Simulation summary

AlIr2O6(110) surface (P4_2/mnm, #136) | PET-MAD | adsorption energy of whole H2O by a learned potential, which relaxed the structures: -0.84 eV
BaCuScS3 (Cmcm) | HSE06 hybrid DFT | calculated band gap: 1.76 eV; vs measured: band gap = 2.06 eV (powder, diffuse reflection spectroscopy)